DFT results

r2SCAN+rVV10 predicts that BiFeO3 in P63cm has a V/N of 13 Å³ per atom. As measured, BiFeO3 (R3c) has a volume of 12.40 Å³/atom (10 K, diffraction).

DFT (r2SCAN) gives FeGa in P4/mmm a maximum local magnetic moment of 2.61 μ_B, a magnetic polarization J of 0.00 T, a magnitude of the spin polarization at the Fermi level of 0.00 % and a FM stabilisation energy against the most favourable competing order of -134 meV per magnetic atom.